MgZn2P2 in P-3m1, trigonal; r²SCAN; magnetic moment 0.0 Bohr magnetons per atom
SrMn3HfN5 in P4/nmm, tetragonal; r²SCAN; magnetic moment 0.0 Bohr magnetons per atom
CaCoCrWSe6 in P1, triclinic; r²SCAN (remark: the magnetic order is undecided); magnetic moment 0.2 Bohr magnetons per atom
AgPF6 in Fm-3m; r²SCAN; magnetic moment 0.0 Bohr magnetons per atom
ZnCrF4 in P3, trigonal; r²SCAN+U (remark: the magnetic order is undecided); magnetic moment 0.2 Bohr magnetons per atom
HfMo2O5 in P21/c; r²SCAN; magnetic moment 0.0 Bohr magnetons per atom
LaTaTcO6 in C2/m; r²SCAN; magnetic moment 0.0 Bohr magnetons per atom
RhNbO4 in P-421m, tetragonal; r²SCAN; magnetic moment 0.0 Bohr magnetons per atom
kesterite-type Cu2ZnGeS4; r²SCAN; magnetic moment 0.0 Bohr magnetons per atom
FeAl in P21/m; r²SCAN; magnetic moment 0.0 Bohr magnetons per atom
alpha-TiCr2; r²SCAN; magnetic moment 0.0 Bohr magnetons per atom
Al2IrO6 in P-31c, trigonal; r²SCAN (remark: the magnetic order is undecided); magnetic moment 0.0 Bohr magnetons per atom
KNaHgSn in P21/m, monoclinic; r²SCAN+rVV10; magnetic moment 0.0 Bohr magnetons per atom
Co3NiPdPtCu4 in P4/mmm, tetragonal; r²SCAN (remark: the magnetic order is undecided); magnetic moment 0.7 Bohr magnetons per atom
Ca2TiVN4 in P21/m, monoclinic; r²SCAN; magnetic moment 0.0 Bohr magnetons per atom
Ag3GaSiO5 in P-1, triclinic; r²SCAN; magnetic moment 0.0 Bohr magnetons per atom
CuMnO3 in Imm2, orthorhombic; r²SCAN+U; magnetic moment 0.4 Bohr magnetons per atom
La5YGe4 in Cc; r²SCAN (remark: the magnetic order is undecided); magnetic moment 0.1 Bohr magnetons per atom
RhPd2 in P4/nmm; r²SCAN; magnetic moment 0.0 Bohr magnetons per atom
MgAuInS2 in P3, trigonal; r²SCAN+rVV10; magnetic moment 0.0 Bohr magnetons per atom
ScIn5O4 in P2/m, monoclinic; r²SCAN; magnetic moment 0.0 Bohr magnetons per atom
PtCu2P2 in Cmc21, orthorhombic; r²SCAN+rVV10; magnetic moment 0.0 Bohr magnetons per atom
Ni2ZrO5 in P1; r²SCAN+U; magnetic moment 0.2 Bohr magnetons per atom
HfO(NO3)2 in C2/c; r²SCAN+rVV10; magnetic moment 0.0 Bohr magnetons per atom
Si7C in P-43m, cubic; r²SCAN; magnetic moment 0.0 Bohr magnetons per atom
Ag2InGe in P21/m; r²SCAN; magnetic moment 0.0 Bohr magnetons per atom
HfMnP in Pnma, orthorhombic; r²SCAN; magnetic moment 0.7 Bohr magnetons per atom; vs measured: saturation moment per atom = 0.6667 μB (orthorhombic TiNiSi-type, 2 K, magnetometry)
CoFe2In3AlO10 in P2/m, monoclinic; r²SCAN+U; magnetic moment 0.0 Bohr magnetons per atom
YTaF8 in P-1, triclinic; r²SCAN+rVV10; magnetic moment 0.0 Bohr magnetons per atom
ZrSnO3 in R-3c; r²SCAN+rVV10; magnetic moment 0.0 Bohr magnetons per atom
HfNi4As4 in Pm, monoclinic; r²SCAN+rVV10; magnetic moment 0.0 Bohr magnetons per atom
Co2BPSe6 in Pmn21; r²SCAN+rVV10; magnetic moment 0.0 Bohr magnetons per atom